Calculated properties

Task: estimate the transition-state theory on r2SCAN+rVV10 result for the reaction Ru(EtCp)2 → C14H17Ru* + H* (by C-H scission, on the surface's metal atoms; Ru(EtCp)2 = bis(ethylcyclopentadienyl)ruthenium) at a full inhibitor layer of 1,3-dimethylimidazol-2-ylidene (bound by IMe → C5H7N2* + ½ H2; 3.4 per nm²), less one molecule per cell, on TiN (100), bare (at a gas pressure of 10 Pa, in a 1.78 nm² simulation cell) (remark: not checked against measurements; a higher saddle may lie on the way; an unconfirmed saddle; other bonds change too; with estimated vibrations).
Answer: log10(k_rev/s⁻¹) at 250 °C 5.5

Q: What does optB88-vdW on rev-vdW-DF2 geometries give for an ordered monolayer of the carboxylic acid C19H38O2 (R-COOH → RCOO* + ½ H2, R = octadecyl) on unmodified gold (111) (5.49 molecules per square nanometre, with 2 in the computational cell) (remark: not checked against measurements; without the herringbone reconstruction)?
A: The grafting energy per molecule from the vapour onto the ungrafted surface (favourable when negative) is -1.97 eV.

Q: What does r2SCAN+rVV10 give for the reaction SiH2Cl* → SiH2* + Cl* (decomposition of an adsorbed fragment; the group's Cl moves to a surface Si atom that is three or more bonds from its site, and its Si atom bonds to a surface Si atom that is two bonds from its site) at the two atoms of one dimer (Ge-SiH2Cl and Ge-Cl) on otherwise bare Si(001)-(2×1) (cell cross-section 2.36 nm² parallel to the surface) (remark: not checked against measurements; a state with two lone dangling bonds may have a lower, spin-polarized form)?
A: The energy of reaction is -0.71 eV.

Q: What does ωB97M-V//ωB97X-D3(BJ) give for the breakup of the free negative ion TaF3Cl2⁻ into TaF2Cl2⁻ and F fragments (remark: not checked against measurements)?
A: The reaction energy for dissociation at 0 K is 5.68 eV.

Task: estimate the B2GP-PLYP-D3(BJ)//ωB97X-D3(BJ) result for gaseous MoF4(OH) (name: tetrafluoro(hydroxo)molybdenum) (remark: not checked against measurements).
Answer: vertical ionisation energy (VIE) 9.84 eV, vertical first electron affinity 2.20 eV, adiabatic electron affinity EA_ad 2.88 eV and vertical photodetachment energy of the anion 3.42 eV

Q: What does r2SCAN meta-GGA give for monoclinic (P21/c) Hf0.5Zr0.5O2 with Dy on 12.5% of the cation sites and compensating vacancies on 3.12% of the O sites (stress-free, one quasi-random Hf14Zr14Dy4O62 cell) (remark: not checked against measurements; 4f levels left out)?
A: The theoretical E_gap (counting any defect levels) is 4.1 eV.

Task: estimate the r2SCAN+rVV10 result for bare Al(110) following oxygen adsorption, 17.8 × 10¹⁴ cm⁻² O added (simulation cell with a 0.90 nm² cross-section parallel to the surface) (remark: a rebuilt layer, which a real surface needn't reach).
Answer: Q_Bader (mean) of added O bound to 3 Al -1.75 e and d_O-Al (avg.), added O bound to 3 Al 1.842 Å

Q: What does r2SCAN+rVV10 give for a freestanding (001)-oriented tetragonal HfO2 (P42/nmc) thin film with a thickness of 6 cation layers (1 oxygen per 25 Å² of each face exchanged for 2 chlorine apiece, indices for lattice parameters 3.6, 3.6 and 5.2 Å) (remark: not checked against measurements; the film left that phase as it relaxed, and what it became depends on the search)?
A: The interlayer relaxation between cation layers 1 and 2 relative to the bulk (numbered from the surface with the higher vacuum level) is 4.5 %, the interlayer relaxation between cation layers 2 and 3 relative to the bulk (numbered from the surface with the higher vacuum level) is 2.7 %, the interlayer relaxation between cation layers 3 and 4 relative to the bulk (numbered from the surface with the higher vacuum level) is 1.8 %, the interlayer relaxation between cation layers 4 and 5 relative to the bulk (numbered from the surface with the higher vacuum level) is 0.3 % and the interlayer relaxation between cation layers 5 and 6 relative to the bulk (numbered from the surface with the higher vacuum level) is -5.4 %.

Task: estimate the HSE06-D3(BJ)//r2SCAN+rVV10 result for the etch step (*O)3Si(OH) + HF(g) → (*O)3SiF + H2O(g) (HF replacing OH, with a neighbouring group of the surface as the proton's relay) on α-cristobalite SiO2(101) with 4.9 single silanols per nm² (1.63 nm² cell) (remark: not checked against measurements).
Answer: adsorption energy of the unreacted molecule (negative = exothermic) -0.67 eV, ΔE_r from isolated reactants to desorbed products -0.24 eV, ΔE (separated reactants → separated products, best site) -0.32 eV, energy of reaction from the isolated reactants to the adsorbed products, without desorption -0.47 eV and E_des of the gaseous product 0.23 eV

Task: estimate the B3LYP-D4/C-PCM with 12 explicit outer waters result for [Zr(C6H6O7)(H2O)5]²⁺ dissolved in water (square antiprismatic, singlet, ligand bound by 1 alcohol O and 2 carboxyl O, protonated at carboxyl O ×2; ligand, in any protonation state: citrate).
Answer: mean bond length from Zr to the ligand's alcohol O 2.066 Å, average bond distance between Zr and the carboxyl O of the ligand 2.244 Å, mean Zr–O(H2O) bond length 2.255 Å, number of hydrogen bonds accepted from the solute by outer-shell water molecules 9 and n_HB accepted from outer-shell waters 3

Q: What does optB88-vdW//rev-vdW-DF2 give for a (101) slab of IrSi (#62) (outer planes as cut: Si/Si/Ir2/Ir at depths of 0.0/0.5/0.7/2.4 Å, axes: 5.6 × 3.3 × 6.3 Å) (remark: not checked against measurements)?
A: The WF is 5.3 eV.
In experiments on IrSi (Pnma), the work function is 5.08 eV (photoemission in UHV).

Task: estimate the r2SCAN+rVV10 result for Ru(0001) under 1.5% of biaxial tension.
Answer: d-band centre of top-layer Ru with respect to E_F -1.52 eV

Q: What does ωB97M-V/SMD//B3LYP-D4 give for the aqueous cleavage of the Si-N bond of Si(OH)3-NH2 (a cluster model of silicon nitride) by F⁻ (1 further explicit water, etchant at 1 mol/L, associative path) (remark: this method missed its lab check; with so few waters the separated reactants lie too high, so the etchant seems too reactive)?
A: The ΔG of the reactant complex vs. separated reactants (25 °C) is -9.3 kJ/mol, the G(TS1) − G(separated reactants) for Si–F formation at 25 °C is 8.1 kJ/mol, the ΔG of the first intermediate (adduct) vs. separated reactants at 25 °C is -5.3 kJ/mol, the ΔG‡(TS2, H transfer) measured from the separated reactants at 25 °C is 15.3 kJ/mol, the ΔG of the second intermediate vs. separated reactants (adduct, 25 °C) is 7.3 kJ/mol and the ΔG(INT3, adduct) vs. separated reactants at 25 °C is -3.2 kJ/mol.

Task: estimate the r2SCAN meta-GGA result for Br at a substitutional site in Si (remark: may be far off, from a poor partition).
Answer: net atomic charge of Br from Bader analysis, defect charge state +2 -0.52 e, net atomic charge of Br from Bader analysis, defect charge state +1 -0.51 e and net atomic charge of Br from Bader analysis, defect charge state 0 -0.55 e

Q: What does r2SCAN+rVV10 give for tetragonal (P42/nmc) HfO2 with Al on 6.25% of the cation sites, Ce on 3.12% of the cation sites and compensating vacancies on 1.56% of the O sites (stress-free, one quasi-random Hf29Al2CeO63 cell) (remark: the tetragonal cell is distorted, and is tetragonal only on average)?
A: The effective coordination number around O is 3.2 and the mean bond length around O is 2.102 Å.

Task: estimate the r2SCAN meta-GGA result for a Ga atom (bonded to 4 O; 2.35 Å from the defect) at interstitial H (charge +1; as a hydroxyl; nearest metals Ga at 2.3 Å, Ga at 2.3 Å, Zn at 2.7 Å, In at 2.8 Å and Zn at 3.0 Å) in amorphous mixed oxide of indium, gallium and zinc in the atomic proportions 2:1:2 (remark: not checked against measurements; a learned potential made the glass; without the cell's charged background, about 0.2 eV higher per unit of positive charge; with the core hole its sign may differ).
Answer: initial-state Ga 1s core-level binding energy shift relative to the Ga average in the defect-free film 0.09 eV and Ga 1s binding energy shift in the initial-state approximation, relative to the same atom without the defect 0.23 eV

Q: What does rev-vdW-DF2 give for Ir(PF3)2* dissociation into Ir(PF3)* and PF3* on the Al/Ir-terminated IrAl(110) surface (remark: this method puts whole depositions too far uphill)?
A: The reaction energy with each species adsorbed separately is 0.10 eV.

Q: What does scalar-relativistic r2SCAN give for an isolated pair of neutral Mg and Te atoms (lowest electronic state found)?
A: The ΔE from the lowest to the next-lowest electronic configuration found at R = 0.25 Å is 0.65 eV, the ΔE from the lowest to the next-lowest electronic configuration found at R = 0.45 Å is 0.02 eV, the ΔE from the lowest to the next-lowest electronic configuration found at R = 0.5 Å is 0.49 eV, the ΔE from the lowest to the next-lowest electronic configuration found at R = 0.6 Å is 0.07 eV, the ΔE from the lowest to the next-lowest electronic configuration found at R = 2.2 Å is 0.95 eV and the ΔE from the lowest to the next-lowest electronic configuration found at R = 2.4 Å is 0.46 eV.

Task: estimate the r2SCAN+rVV10 result for layered hexagonal (held flat) AlN with Mg on 16.7% of the cation sites and Ti on 16.7% of the cation sites (stress-free, one quasi-random Al32Mg8Ti8N48 cell) (remark: not checked against measurements).
Answer: unit-cell parameter a 3.365 Å and unit-cell parameter c 4.184 Å

Task: estimate the RPBE//rev-vdW-DF2 result for the reaction 3/2 NiAl(s) + Ni(EtCp)2(g) → 1/2 Ni5Al3(s) + 19/2 C(s) + 9/2 CH4(g) (remark: this method missed its lab check, putting depositions too far uphill).
Answer: reaction energy from total electronic energies -5.11 eV, Gibbs free energy change at 200 °C for gaseous reactants and products each at 1 bar -7.14 eV, Gibbs free energy change at 300 °C for gaseous reactants and products each at 1 bar -7.51 eV and Gibbs free energy change at 400 °C for gaseous reactants and products each at 1 bar -7.86 eV

Q: What does DD-r2SCAN give for the B–H complex (B_{C}–H_{i}) in diamond (C) (ground-state configuration in each charge state) (remark: the pair may not be bound)?
A: The relaxation volume (charge state -1, electron reservoir at the VBM) is 6.7 Å3, the trace of the relaxation volume tensor for q = -1, E_F at the CBM is 5.8 Å3, the minimum dE_f/dε over defect orientations for biaxial tensile strain in the (001) plane, q = -1, E_F at the VBM is -361 meV/%, the maximum dE_f/dε over defect orientations for biaxial tensile strain in the (001) plane, q = -1, E_F at the VBM is -323 meV/%, the minimum ∂E_form/∂ε over orientations, uniaxial tension along [110] with lateral relaxation, charge state -1, Fermi level at E_v is -289 meV/% and the formation energy change per unit tensile strain under [110] uniaxial stress, highest value over orientations, q = -1, E_F at the valence band maximum is -65 meV/%.

Task: estimate the r2SCAN-D4//ωB97X-D3(BJ) result for the product complex (PC) for the abstraction RuOF4(g) + SiH3(g) → RuOF3(g) + SiH3F(g) (S = 1/2) (remark: not checked against measurements).
Answer: ΔH_298 with respect to the isolated reactants -330.6 kJ/mol

Task: estimate the HSE06 hybrid DFT result for a Ge dangling bond (backed by three Ge) with added H near the interface of GeO2 on Ge(001) (model 2) (2.3 Å deep in Ge, measured from interface 1) (remark: one site in one model; a lower structure may be missing; not checked against measurements).
Answer: BE w.r.t. interstitial H at 8.6 Å into Ge (BE > 0 if bound, E_F = E_VBM of Ge) 2.13 eV, energy released on capture of an interstitial H atom from 8.6 Å inside the Ge with the Fermi level midway between the VBM and CBM of Ge 2.13 eV and H binding energy referenced to an interstitial site 8.6 Å inside the Ge (Fermi energy at the CBM of Ge, positive if favorable) 1.48 eV

Task: estimate the PBE0-D3(BJ)/SMD//B3LYP-D4 result for the Si-N bond-breaking reaction in wet etching of silicon nitride by aqueous HF plus H3O⁺ (cluster model Si(NHSiH3)(NH2)2-NHSiH3) (3 additional explicit water molecules, 1 M preassociated etchant, associative pathway) (remark: this method missed its lab check).
Answer: free energy of TS4 (2 hydrogen transfers) relative to the isolated reactants at 25 °C -52.7 kJ/mol, ΔG(INT4) vs. separated reactants (adduct, 25 °C) -117.6 kJ/mol, ΔG(TS5, Si-N breaking) at 25 °C relative to separated reactants -80.5 kJ/mol and ΔG_PC relative to isolated reactants (T = 25 °C) -127.9 kJ/mol

Q: What does r2SCAN meta-GGA give for an O atom (bonded to 1 Ga and 2 Zn; to 1 Ga and 3 Zn without the defect; 3.17 Å from the defect) at interstitial H (charge +1; as a hydroxyl; nearest metals Zn at 2.6 Å, Zn at 2.7 Å, Zn at 2.8 Å, Zn at 3.0 Å and Zn at 3.0 Å) in a-Ga-Zn-O (cation ratio Ga:Zn = 1:5) (remark: not checked against measurements; a learned potential made the glass; includes a lasting rearrangement of the glass; without the cell's charged background, about 0.2 eV higher per unit of positive charge; with the core hole its sign may differ)?
A: The initial-state O 1s core-level binding energy shift relative to the O average in the defect-free film is -0.44 eV and the O 1s binding energy shift in the initial-state approximation, relative to the same atom without the defect is -0.79 eV.

Task: estimate the r2SCAN+rVV10 result for wurtzite ZnO alloyed with Mg at 50% of the cation sites (fully relaxed, single Zn24Mg24O48 SQS).
Answer: mean net Bader charge of Zn 1.27 e, mean net Bader charge of Mg 1.73 e and mean net Bader charge of O -1.50 e

Q: What does ωB97M-V//ωB97X-D3(BJ) give for the gas-phase dissociation Si(NMe2)3(OMe)⁺ → Si(NMe2)2(OMe)⁺ + NMe2 (remark: not checked against measurements)?
A: The reaction energy for dissociation at 0 K is 2.25 eV.

Task: estimate the r2SCAN+rVV10 result for a tetragonal P4mm PbTiO3(001) ferroelectric capacitor with Pt(001) electrodes under short-circuit boundary conditions (17 cation planes thick, ending in TiO2, fcc Pt strained to fit the film, abrupt single-domain model, with Sn in place of all the outermost cations at its top interface, at the top electrode) (remark: this method missed its lab check; carriers spilled into the film in r2SCAN+rVV10, so barriers and fields reflect a pinned band edge, not the interface; includes any change in the interface's bonding).
Answer: electron barrier change ΔΦ_n upon polarization switching (away from the electrode minus toward it) -1.79 eV, ferroelectric modulation of the electron barrier height after scaling to a thick film (polarisation away from minus towards the electrode) -1.66 eV and effective screening length -0.080 Å

Task: estimate the r2SCAN+rVV10 result for TiO2:Ba,F (rutile, 1 Ba_Ti + 2 F_O in 8 f.u.) (lowest-energy configuration found, zero stress, space group Imm2) (remark: not checked against measurements; the rutile cell is partly reconstructed).
Answer: O contribution to the valence band maximum 0.95, Ti contribution to the conduction band minimum 0.94 and O contribution to the conduction band minimum 0.05

Task: estimate the r2SCAN meta-GGA result for SiGe:B (F-43m, [B] = 1.5×10²¹ cm⁻³, 6.25% of the Ge sublattice) (periodically doped ordered alloy, neutral impurities, r2SCAN cell parameters from before doping, excluding SOC) (remark: not checked against measurements).
Answer: Fermi velocity relative to that of the undoped band, corrected for supercell zone folding 0.98, unfolded spectral weight at the Fermi level 97 %, relative B weight in the band's Fermi-surface states 2.6 % and projection of the pristine host band onto the atom the dopant replaces, at the Fermi surface 3.7 %

Q: What does rev-vdW-DF2//r2SCAN+rVV10 give for the reaction 1/2 F2(g) → F(surface) on initially bare Ge(100), with buckled dimers (p(2×2)), after adsorbing 12.5 F per nm² (1.28 nm² cell) (remark: r2SCAN+rVV10 missed its lab check on metals; a rebuilt layer, which a real surface needn't reach)?
A: The avg. reaction energy, zero to current coverage is -3.32 eV and the ΔE_r averaged over the coverage interval starting at 9.4 nm⁻² and ending at this coverage is -3.17 eV.

Q: What does rev-vdW-DF2 give for SiHN(CH3)2* dissociation into N(CH3)2* and SiH* on the Co/Si-terminated CoSi(100) surface (remark: this method missed its lab check)?
A: The barrier height from the adsorbed reactant to the transition state is 0.96 eV.